| Crystal | Symmetry | System | Method | V/N [Å^3/atom] | observed |
|---|---|---|---|---|---|
| indium monotelluride | Fm-3m, cubic | uniaxial strain ∥ [110]: -2% | DFT (PBEsol) | 29.0 | unstrained InTe (Fm-3m): volume = 29.22 Å³/atom (diffraction) |
| In3GaAl2As6 | Cm | +2.4% biaxial strain in the (001) plane | TPSS | 26.8 | - |
| M-niobium(V) oxide | - | uniaxial strain ∥ [110]: +1% | CHGNet 0.3.0 (machine-learned potential) | 14.9 | unstrained Nb2O5 (I4/mmm): volume = 14.29 Å³/atom (diffraction) |
| D024 Pt3Ti | - | -2% (0001) biaxial strain | r2SCAN meta-GGA | 14.8 | unstrained Pt3Ti (P-3m1): volume = 14.61 Å³/atom (diffraction) |